Calculations on tetragonal AgAuNi2In8 (P422, no. 89) with PET-OMat-S (machine-learned potential) yield a bulk modulus of 66 GPa.
With DFT-PBEsol, we obtain for epsilon-Cu3Sn (Pmmn, no. 59) (-2.4% biaxial strain in the (001) plane) a density of states within about 0.2 eV of the Fermi level of 0.262 states/eV per atom, an energy relative to the unstrained cell of 8.347 meV/atom and a mean in-plane stress, positive in tension of -3.942 GPa.
Calculations on scheelite LaNbO4 (+4.5% shear strain between [110] and [001]) with DFT-PBE yield an energy relative to the unstrained cell of 3.061 meV/atom and a shear stress of 1.494 GPa.
With DFT-PBE, we obtain for tetragonal Cr4MnFeB4 (P4/m, no. 83) (on the lattice of Mo4MnFeB4) a magnetic moment of 0.59 μB per atom.
With DFT-PBE, we obtain for rhombohedral YAlO3 (R-3c, no. 167) (-1.2% uniaxial strain along [0001]) a volume of 10.3 Å³ per atom. Measurements on unstrained YAlO3 (P63/mmc) find a volume of 12.34 Å³/atom (diffraction).
With DFT-PBE, we obtain for tetragonal WMoGeSi3 (P4mm, no. 99) (+1.2% biaxial strain in the (001) plane) a lattice constant a of 3.293 Å, a lattice constant c of 15.89 Å, a density of 8.416 g/cm³, a mean distance to the nearest neighbour of 2.613 Å, a shortest distance from Si to its first shell of neighbours of 2.575 Å and a longest distance from Si to its first shell of neighbours of 2.759 Å.
Calculations on TaMoSe2Te2 (P-6m2) (+3.6% biaxial strain in the (0001) plane) with vdW-DF-cx yield a density of states within about 0.2 eV of the Fermi level of 0.602 states/eV per atom.
With MACE-MPA-0 (machine-learned potential), we obtain for trigonal RuCo2Si6 (P-3m1, no. 164) a shear modulus (Hill average) of 34.55 GPa, a Young's modulus (Hill average) of 97.18 GPa, an elastic constant C11 of 229.8 GPa, an elastic constant C12 of 141.3 GPa, an elastic constant C13 of 142.9 GPa and an elastic constant C33 of 246.9 GPa.
Calculations on β-quartz SiO2 (+3% uniaxial strain along [0001], other dimensions held) with DFT (r2SCAN) yield an energy relative to the unstrained cell of 7.344 meV/atom and a uniaxial stress, positive in tension of 6.204 GPa.
With PET-OMat-S (machine-learned potential), we obtain for orthorhombic In3P2As (C222_1, no. 20) a bulk modulus of 54 GPa.
With DFT-PBEsol, we obtain for tetragonal La3RuAl2O9 (P4/mmm, no. 123) a formation energy of -2.99 eV per atom.
Calculations on CsInNb2O7 (P4/mmm) with DFT-PBEsol yield a formation energy of -2.17 eV per atom.
Calculations on a sheet of HfZrSe2Te2 with DFT-PBE (remark: doubtful) yield a density of states within about 0.2 eV of the Fermi level of 0.136 states/eV per atom.
With DFT-PBEsol, we obtain for NbLi (Pm-3m) a density of states within about 0.2 eV of the Fermi level of 0.639 states/eV per atom and a mean Fermi velocity of 4.913 10⁵ m/s.
With DFT-PBE, we obtain for cubic ZrSiO4 (F-43m, no. 216) (remark: doubtful) a hole mass (harmonic mean over directions) of 2.117 m_e.
With DFT (r2SCAN), we obtain for monoclinic ordered In0.75Ga0.25N (Pm, no. 6) (+2% uniaxial strain along [010]) a longest distance from Ga to its first shell of neighbours of 2.052 Å and a mean transverse strain of -0.592 %.
With DFT-PBEsol, we obtain for Pb3NP (Pm-3m) (remark: without LO-TO splitting) a highest zone-center phonon of 105 cm⁻¹.
Calculations on SiSSe (P3m1) with DFT (LDA) yield a bulk modulus of 45 GPa.
Calculations on tetragonal Ti3Ta3C4N2 (P4mm, no. 99) with PET-OMat-S (machine-learned potential) (remark: without LO-TO splitting) yield a highest zone-center phonon of 677 cm⁻¹.
With DFT (r2SCAN), we obtain for NaV2O5 (Cmcm) a lattice constant a of 3.613 Å, a lattice constant b of 10.99 Å, a lattice constant c of 11.27 Å, a density of 3.039 g/cm³, a mean distance to the nearest neighbour of 1.798 Å and a shortest distance from V to another atom of 1.606 Å. As measured, NaV2O5 (α', Pmn21) has a density of 3.47 g/cm³ (X-ray density from lattice constants).
With DFT (r2SCAN), we obtain for stannite-type Cu2FeGeS4 a magnetic moment of 0.50 μB per atom.
Calculations on TiMoSe2Te2 (P-6m2) (+0.8% biaxial strain in the (0001) plane) with vdW-DF yield a calculated band gap of 0.00 eV.
Calculations on an ultrathin sheet of ZrSnSe4 (+1.2% uniaxial strain in its plane, at right angles to a shortest lattice vector) with RPBE yield a work function of 5.87 eV.
Calculations on orthorhombic ScTaO4 (Cmc2_1, no. 36) with DFT-PBEsol (remark: doubtful) yield an electron effective mass of 2.08 electron masses.
With MACE-MPA-0 (machine-learned potential), we obtain for tetragonal ZrNbF6 (I4/mmm, no. 139) a shear modulus (Hill average) of 21.82 GPa, a Young's modulus (Hill average) of 59.83 GPa, an elastic constant C11 of 192.9 GPa, an elastic constant C12 of 19.72 GPa, an elastic constant C44 of 4.06 GPa and a highest zone-centre vibration of the computed cell of 475.1 cm⁻¹.
With DFT-PBEsol, we obtain for tetragonal TiRu2Al (P4/mmm, no. 123) (remark: doubtful: it includes the strain energy of another functional's geometry) a formation energy of -0.72 eV per atom.
With r2SCAN+D4, we obtain for orthorhombic Si2C3 (Imma, no. 74) (remark: doubtful: the k-mesh, or the interpolation on it, may be too coarse) a density of states within about 0.2 eV of the Fermi level of 0.215 states/eV per atom.
Calculations on cubic SrHfO3 (+0.8% uniaxial strain along [110]) with optB88-vdW yield a volume of 14.0 Å³ per atom.
With AM05, we obtain for Pt (Fm-3m) a density of states within about 0.2 eV of the Fermi level of 1.772 states/eV per atom, a mean Fermi velocity of 4.339 10⁵ m/s, a shear modulus (Hill average) of 69.38 GPa, a Young's modulus (Hill average) of 192.9 GPa, an elastic constant C11 of 363.9 GPa and an elastic constant C12 of 256.2 GPa. As measured, Pt (Fm-3m) has a shear modulus of 61 GPa (fcc, commercial purity), a Young's modulus of 171 GPa (face-centered cubic), a C11 of 346.7 GPa (cubic, single crystal) and a C12 of 250 GPa (single crystal).
With DFT (r2SCAN), we obtain for Co4GeSi3 (P21) (at 2.5 GPa) a density of states within about 0.4 eV of the Fermi level of 0.330 states/eV per atom.
Calculations on cubic ordered In0.5Ga0.5Sb (F-43m, no. 216) with PET-OMAD-S+D3(BJ) (machine-learned potential) yield a formation energy of -0.01 eV per atom.
With DFT (r2SCAN), we obtain for orthorhombic Ti2WGe6 (C222, no. 21) (-1.5% biaxial strain in the (001) plane) a lattice constant a of 4.818 Å, a lattice constant b of 8.351 Å, a lattice constant c of 6.737 Å, a density of 8.765 g/cm³, a mean distance to the nearest neighbour of 2.632 Å and a shortest distance from W to its first shell of neighbours of 2.653 Å.